Sn<sub>7</sub>S<sub>6</sub>Se (space group R-3), +2.25% (11-20) biaxial strain by r2SCAN → volume per atom 25.6 Å3/atom
CoPtSi (space group P4/nmm), -0.75% [001] uniaxial strain by r2SCAN → volume per atom 12.6 Å3/atom
YPd2Mg3 (space group P6/mmm) by r²SCAN-L → volume per atom 19.9 Å3/atom
MgCd<sub>3</sub>SSe<sub>3</sub> (space group P3m1), -1.5% (0001) biaxial strain by PBEsol → volume per atom 26.2 Å3/atom
As<sub>4</sub>Se<sub>3</sub> (space group R-3m) by r²SCAN+D3(BJ) → volume per atom 22.7 Å3/atom
Ba<sub>2</sub>HfZrF<sub>12</sub> (space group C222) by CHGNet 0.3.0 (machine-learned potential) → volume per atom 15.6 Å3/atom
hexagonal WSi<sub>2</sub> (space group P6<sub>2</sub>22), +2% [0001] uniaxial strain by PET-OMat-S (machine-learned potential) → volume per atom 13.7 Å3/atom; vs experiment: unstrained WSi2 (I4/mmm): volume = 13.48 Å³/atom (diffraction)
Rb<sub>2</sub>TiWN<sub>4</sub> (space group I-4) by MS-PBEl → volume per atom 19.3 Å3/atom